Simulation summary

In experiments on NaYF4 (alloy, P-6), the formation enthalpy is -2311 kJ/mol (298 K, oxide melt solution calorimetry). At the r2SCAN meta-GGA level, rhombohedral sodium yttrium tetrafluoride (NaYF4) (R-3m, no. 166) (remark: doubtful: it includes the strain energy of another functional's geometry) shows a formation energy of -3.94 eV/atom.
At the DFT-LDA level, ScSnGeSbSe5 (P3m1) (remark: doubtful: it includes the strain energy of another functional's geometry) shows a formation energy of -0.62 eV/atom.